| crystal | space group | functional | remark | calculated band gap [eV] | experimental value |
|---|---|---|---|---|---|
| Sr₂AgSb | Fm-3m | HSE06 | - | 0.28 | - |
| RbBaBi | P4/nmm | r²SCAN | - | 0.85 | - |
| NaDyF₄ | Pnma | HSE06 | 4f levels left out | 9.73 | - |
| bismuth magnesium titanate (Bi₂MgTiO₆) | R3 | HSEsol | - | 3.99 | - |
| ordered Ge₀.₂₅Si₀.₇₅ | P-4m2 | DD-RSH-CAM with spin-orbit coupling | - | 0.83 | - |
| Cu₇S₃Cl₄ | R3 | r²SCAN | - | 0.00 | - |
| HgSn₂Se₃ | C2/c | HSE06 | - | 0.84 | - |
| CuTaWSe4 | Pmn21 | HSE06 | - | 0.94 | - |
| MgZnGeO4 | Imma | HSE06 | - | 4.05 | - |
| ferroelectric lithium niobate | - | DD-RSH-CAM with spin-orbit coupling | - | 6.01 | optical gap = 3.68 eV (direct, stoichiometric composition) |
| TcRuSi | I4mm | GGA-PBEsol | - | 0.00 | - |
| WOs₃ | P6₃/mmc | r²SCAN | - | 0.00 | - |
| PbBiTeI₃ | P-4m2 | r²SCAN+rVV10 | - | 2.02 | - |
| germanium monosulfide (GeS) | Cmcm | HSE06 | - | 0.60 | GeS (Pnma): band gap = 1.6 eV |
| LiZnGaO₃ | Cmc2₁ | HSE06 | - | 2.81 | - |
| Y₃Ag₃Sb₄ | I-43d | HSE06 | - | 0.92 | - |
| germanium diselenide (GeSe₂) | Fdd2 | HSE06 | - | 2.48 | GeSe2 (P21/c): band gap = 2.74 eV (at an unstated temperature) |
| Ag₂AlBSe₄ | I-4 | HSE06 | - | 2.38 | - |
| Cd₃SiAs₃ | P2/c | HSE06 | - | 0.00 | - |
| Li2LaAlSe4 | I-42m | r²SCAN | - | 2.07 | - |
| HgBe₂Te₃ | Fdd2 | HSE06 | - | 2.13 | - |
| Li3Zr3Rh3Sn2Si | Imm2 | DD-r²SCANH with spin-orbit coupling | - | 1.82 | - |
| ZnAu2SnS4 | C2/m | HSE06 | - | 1.09 | - |
| sulvanite-type Cu₃NbTe₄ | - | r²SCANh | - | 1.64 | - |